Calculated properties

r2SCAN meta-GGA predicts that TiNb3C4 in Cmmm has a formation enthalpy of -0.74 eV per atom.
r2SCAN meta-GGA predicts that hexagonal TiNb3S6 in P6_322, No. 182 (remark: the magnetic order is undecided) has a net magnetization of 0.10 Bohr magnetons per atom.
Measurements on SiO2 (P3221) find a volume of 12.57 Å³/atom (diffraction). PBE0 gives tetragonal SiO2 (silica) in I-4m2, No. 119 a cell volume per atom of 20.9 Å³ per atom.
anisotropic Eliashberg theory in PBEsol gives CoPd2Te2 in Ibam an anisotropic Eliashberg Tc of 0.0 K.
r2SCAN+DMFT at 600 K with J = 0.4 eV and a fixed double counting, paramagnetic predicts that orthorhombic CoPd5Ge3 in Pmm2, No. 25 (j: 0.4, double counting: fixed, bands: r2scan, kelvin: 600) has a paramagnetic DMFT band gap of 0.0 eV, a largest long-lived local moment of the paramagnet along a single axis from dynamical mean-field theory of 0.81 Bohr magnetons and a largest instantaneous local magnetic moment along one axis from DMFT of 1.48 Bohr magnetons.
r2SCAN+DMFT at 600 K with a fixed double counting predicts that monoclinic La3V4O12 in Pm, No. 6 (double counting: fixed, bands: r2scan, kelvin: 600) has a magnetic-ion character at the poorer band edge in DMFT, set to 0 if gapless or if a wide band determines the gap of 0.00 %.
r2SCAN meta-GGA predicts that tetragonal TiW2Ni in P4/mmm, No. 123 has a formation enthalpy of -0.16 eV per atom.
r2SCAN+rVV10 predicts that tetragonal RbNaLiMn3P3 in P4mm, No. 99 has a highest magnetic moment on any atom of 3.82 Bohr magnetons, a μ_0M_s of 0.00 T and a ferromagnetic stabilization energy relative to the lowest competing magnetic order of -519 meV per magnetic atom.
r2SCAN meta-GGA gives hexagonal BaZnGe in P6_3/mmc, No. 194 an incompressibility of 46 GPa.
r2SCAN meta-GGA predicts that hexagonal Ta2Fe3Cu in P6_3/mmc, No. 194 has a cell volume per atom of 13.3 Å³ per atom.
HSE06 hybrid DFT predicts that trigonal MnAl3PS4 in P3m1, No. 156 has a calculated E_gap of 0.08 eV.
r2SCAN meta-GGA gives hexagonal YIn4N5 in P6_3mc, No. 186 a cell volume per atom of 15.6 Å³ per atom.
r2SCAN meta-GGA gives trigonal V2Mn3Ga in P-3m1, No. 164 a theoretical density of 6.87 g cm⁻³, a decomposition energy (negative if stable) of -11 meV per atom, a cohesive energy per atom of 3.94 eV per atom and a DOS at the Fermi level of 0.50 per eV per atom.
r2SCAN meta-GGA predicts that CaHfO in Cmcm has a theoretical density of 7.67 g cm⁻³, a decomposition energy (negative if stable) of 47 meV per atom, a cohesive energy per atom of 5.86 eV per atom and a DOS at the Fermi level of 0.28 per eV per atom.
HSE06 hybrid DFT predicts that orthorhombic SrV3NSe4 in Pmmn, No. 59 has a highest magnetic moment on any atom of 1.60 Bohr magnetons, a μ_0M_s of 0.00 T and a ferromagnetic stabilization energy relative to the lowest competing magnetic order of -21 meV per magnetic atom.
a learned potential, on a structure that the potential relaxed and DFT didn't predicts that tetragonal NaBaAlMoO6 in P4/nmm, No. 129 has a MLIP-relaxed volume (no DFT relaxation) of 11.40 Å³ per atom, a MLIP formation energy (MLIP-relaxed structure, no DFT relaxation) of -2.686 eV per atom and a ΔE_MLIP vs. competing phases (MLIP-relaxed, not DFT-relaxed) of 123 meV per atom.
r2SCAN+rVV10 gives tetragonal Mn2Sc2S5 in P-4m2, No. 115 a cell volume per atom of 20.9 Å³ per atom.
r2SCAN meta-GGA gives rhombohedral KAl2Sb2O6F in R32, No. 155 an incompressibility of 31 GPa.
r2SCAN+U predicts that Ba2NiPdO5 in P4/nmm has a cell volume per atom of 14.5 Å³ per atom.
r2SCAN meta-GGA gives the (332) surface of Ti2Si in I4/mcm an electron work function of 4.16 eV.
r2SCAN meta-GGA gives Y3CuTe5 in Pbam a net magnetization of 0.00 Bohr magnetons per atom.
r2SCAN meta-GGA gives orthorhombic ReCo2Ir in Cmcm, No. 63 a calculated E_gap of 0.00 eV.
r2SCAN+rVV10 predicts that monoclinic Cu2Hg2SnO5 in C2/c, No. 15 has a cell volume per atom of 13.7 Å³ per atom.
r2SCAN+U gives monoclinic Ti2V2O7 in C2/m, No. 12 a highest magnetic moment on any atom of 1.53 Bohr magnetons, a μ_0M_s of 0.00 T and a ferromagnetic stabilization energy relative to the lowest competing magnetic order of -3 meV per magnetic atom.